First-principles data

Formula, Space group, Case, Method, Remark, Result, observed
HgZnCl4, -, sheet, PBE+D4+U, -, ionization potential (IP) 7.46 eV, -
ScGaN2 (scandium gallium nitride), "P3m1, trigonal", "(11-20) surface, 8.5 Å film", GGA-PBE, -, ionization potential (IP) 4.34 eV, -
Mg5Zn2O7 (magnesium zinc oxide), "C2/m, monoclinic", -, MACE-MPA-0 (machine-learned potential), -, Voigt–Reuss–Hill shear modulus 97.17 GPa; Young's modulus (Voigt–Reuss–Hill average) 241.6 GPa, -
PtAuSnGe7 (platinum gold tin germanide), "P1, triclinic", -, PET-OMat-S (machine-learned potential), -, heat of formation -0.01 eV atom⁻¹, -
GeC, -, atomically thin sheet, PBE+SOC, -, electron affinity 2.68 eV, -
PbGeO4, -, "(010) film, about 10 Å thick ({110} on the underlying tetragonal axes)", GGA-PBE, -, cell length a 3.172 Å; lattice parameter b 6.703 Å; ⟨dNN⟩ 1.982 Å; vertical distance between the top and bottom atoms 9.292 Å, -
PdSeS, Pca21, "(100) surface, 8.8 Å film", GGA-PBE, -, ionization potential (IP) 5.25 eV, -
HgCd3S3Se, "P3m1, trigonal", "neutral Se_i, 32-atom cell", GGA-PBE, -, calculated max. energy gap near EF 0.220 eV; calculated gap between the highest occupied and lowest unoccupied levels 0.220 eV, -
WMo3N2 (tungsten molybdenum nitride), "Imm2, orthorhombic", "(100) surface, 6.3 Å film", PET-OMAD-S (machine-learned potential), -, surface energy per unit area 2.04 J m⁻², -
hcp Al, -, -, CHGNet 0.3.0 (machine-learned potential), -, cell volume per atom 16.6 Å^3/atom, Al (Fm-3m): volume = 16.41 Å³/atom (diffraction)
Ag-Al compound AgAl, "P-6m2, hexagonal", "(11-20) surface, 10.2 Å film", WC, doubtful: it includes the strain energy of another functional's geometry, surface energy per unit area 1.04 J m⁻², -
InS (indium sulfide), "C2/m, monoclinic", "atomically thin sheet, 5 layers", PBE+D3(BJ), -, electron affinity 4.25 eV, -
Ti3Ge2Si4, C222, -, optB88-vdW, -, heat of formation -0.39 eV atom⁻¹, -
fluorite CeO2, -, "neutral v_Ce, 24-atom cell, Ce-rich", GGA-PBEsol, -, E_form 17.13 eV, -
MoCr2Si6 (molybdenum chromium silicide), "C222, orthorhombic", "(001) surface, 19.3 Å film", GGA-PBEsol, doubtful, electron work function 4.32 eV, -
WMoSi4 (tungsten molybdenum silicide), "P4/mmm, tetragonal", "(110) surface, 4.5 Å film", DFT-LDA, -, electron work function 4.65 eV, -